In the lab, TiB2 (P6/mmm) shows a band gap of 0 eV (a metal, no gap). Within optB86b-vdW, AlB2-type titanium diboride is found to have a theoretical VBM–CBM gap of 0.0 eV.
Within HISS, AgBS2 in C2/m, No. 12 is found to have a theoretical VBM–CBM gap of 0.0 eV.
Within PBEsol, NaCuHgSnS4 in I-4, No. 82 is found to have a theoretical VBM–CBM gap of 0.2 eV.
Pd3Se2 in R32, No. 155 (pressurized to 7.5 GPa) was studied in HSE06, where its theoretical VBM–CBM gap equals 0.0 eV.
Within PBEsol+DMFT, cubic BaFeO3 (biaxially strained by +1.2% in the (111) plane) is found to have a theoretical VBM–CBM gap of 0.0 eV.
germylrubidium (RbGeH3) in R3m, No. 160 was studied in QSGW, where its theoretical VBM–CBM gap equals 3.7 eV.
Within TPSSh, Cd4SSe2Te in I-4 is found to have a theoretical VBM–CBM gap of 1.4 eV.
Within GW (G0W0 from HSE06), AlGa7N8 in P3m1 is found to have a theoretical VBM–CBM gap of 4.0 eV.
iodine pentafluoride (IF5) in Cmc21, No. 36 was studied in GW (G0W0 from r²SCAN), where its theoretical VBM–CBM gap equals 8.6 eV.
KAgO2 in C2/m, No. 12 was studied in DD-RSH-CAM, where its theoretical VBM–CBM gap equals 4.0 eV.
Within HSE06, CaSnP2O8 in C2/m, No. 12 is found to have a theoretical VBM–CBM gap of 5.5 eV.
Ni2AuCu3 in P4/mmm, No. 123 was studied in optPBE-vdW, where its theoretical VBM–CBM gap equals 0.0 eV.
In experiments on NbNO (P21/c), the optical gap is 2.1 eV (at an unstated temperature, on a film). Within HSE06, baddeleyite-type NbNO in P21/c (+1% biaxial strain in the (010) plane) is found to have a theoretical VBM–CBM gap of 2.9 eV.
Within HSE06, strontium nitride hydride (Sr2NH) in P-3m1, No. 164 (keeping the Ba2NH lattice) is found to have a theoretical VBM–CBM gap of 2.4 eV.
Within HSE06, CaLa2Co2 in P2/m, No. 10 is found to have a theoretical VBM–CBM gap of 0.0 eV.
ReWSe2Te2 in P3m1, No. 156 was studied in HSE06, where its theoretical VBM–CBM gap equals 0.0 eV.
Within DD-PBE0, ordered Mg0.25Zn0.75S0.5Se0.5 in C2, No. 5 is found to have a theoretical VBM–CBM gap of 3.3 eV.
LaBr2Cl in Cmcm, No. 63 was studied in HSE06, where its theoretical VBM–CBM gap equals 4.6 eV.
Within HSE06, Cd3HgZn2TeSe5 in Cm, No. 8 is found to have a theoretical VBM–CBM gap of 1.2 eV.
Within r²SCAN, Cd3SnSe4 in Pm-3m, No. 221 is found to have a theoretical VBM–CBM gap of 0.0 eV.
Within HSE06, Ba3SrTa2O9 in P-3m1 is found to have a theoretical VBM–CBM gap of 5.1 eV.
Within PBEsol, Sn4S5 in I4/m, No. 87 (biaxially strained by +2.4% in the (110) plane) is found to have a theoretical VBM–CBM gap of 0.0 eV.
Measurements on CaAl2S4 (Fddd) find a band gap of 4.63 eV (single crystal, 300 K, optical energy gap). calcium thioaluminate (CaAl2S4) in R-3m, No. 166 was studied in DD-r²SCANH, where its theoretical VBM–CBM gap equals 3.7 eV.
Rb3VSe4 in I-43m, No. 217 was studied in rVV10, where its theoretical VBM–CBM gap equals 1.1 eV.
In experiments on WSi2 (hexagonal, P6222), the band gap is 0.4 eV (film, resistivity vs temperature). hexagonal WSi2 in P6222 (+2% biaxial strain in the (10-10) plane) was studied in B3PW91, where its theoretical VBM–CBM gap equals 0.8 eV.
Within r²SCAN+D3(BJ), Ag2HfBr2Cl4 in C2/m, No. 12 is found to have a theoretical VBM–CBM gap of 2.7 eV.
Within r²SCAN, Sr2Ir2GaGe in P4mm is found to have a theoretical VBM–CBM gap of 0.0 eV.
Within r²SCAN, ZrNb2WP4 in Pmm2, No. 25 (keeping the TaNb2WP4 lattice) is found to have a theoretical VBM–CBM gap of 0.0 eV.
Within vdW-DF, In5N2AsSb2 in R3m, No. 160 is found to have a theoretical VBM–CBM gap of 0.0 eV.
RbBaBO3 in C2/m, No. 12 was studied in OFR2, where its theoretical VBM–CBM gap equals 3.4 eV.
KNaLiAs in R3m, No. 160 was studied in HSE06, where its theoretical VBM–CBM gap equals 0.5 eV.
Na2InBiI6 in R3, No. 146 was studied in HSE06, where its theoretical VBM–CBM gap equals 2.3 eV.